At the evGW0@r2SCAN level, Ca2AuP (space group R3m) shows a calculated VBM–CBM gap of 0.9 eV.
At the DD-RSH-CAM level, HgZn3Se3Te (space group P3m1) shows a calculated VBM–CBM gap of 1.4 eV.
At the PBE0 level, Al5As3Bi2 (space group R3m) shows a calculated VBM–CBM gap of 1.2 eV.
According to r2SCAN+D3(BJ), PF5 (pentafluorophosphorane) (space group P63/mmc) (at 1.5 GPa) has a calculated VBM–CBM gap of 8.7 eV.
According to PBEsol0, Zr2TiSiO8 (space group Imm2) (at the lattice parameters of Zr2TiGeO8) has a calculated VBM–CBM gap of 4.6 eV.
At the PBEsol+DMFT level, Cu2STe (space group P-4m2) ((100) in-plane biaxial strain of +0.8%) shows a calculated VBM–CBM gap of 0.0 eV.
According to HSE03, In2NSb (space group R3m) has a calculated VBM–CBM gap of 0.0 eV.
At the r²SCAN level, LaSc2O4I (space group P4/mmm) shows a calculated VBM–CBM gap of 2.0 eV.
At the LDA level, ilmenite-type calcium metastannate shows a calculated VBM–CBM gap of 3.1 eV. Experimentally, it has a band gap of 4.4 eV (powder, optical absorption).
At the r2SCANh level, 2H-WSe2 (space group P63/mmc) (+2.25% biaxial strain in the (0001) plane, other dimensions held) shows a calculated VBM–CBM gap of 1.4 eV. Experiment gives unstrained WSe2 (2H, P63/mmc) a band gap of 1.2 eV.
At the HSE06 level, CdMg2S2Se (space group R3m) (at 8 GPa) shows a calculated VBM–CBM gap of 2.8 eV.
At the LDA level, CsBrCl2 (cesium bromodichloride) (space group R-3m) shows a calculated VBM–CBM gap of 2.2 eV.
At the HSE06 level, Ge2S3Te (space group Pmn21) (at the lattice parameters of Sn2S3Te) shows a calculated VBM–CBM gap of 0.0 eV.
At the HSE06 level, Cu4MnSe4 (space group I-42m) (at 16 GPa) shows a calculated VBM–CBM gap of 0.0 eV.
At the r2SCAN0 level, Ga4SnSb2S (space group I-42m) shows a calculated VBM–CBM gap of 1.4 eV.
At the PBEsol level, TaRu2Si (space group P4/mmm) shows a calculated VBM–CBM gap of 0.0 eV.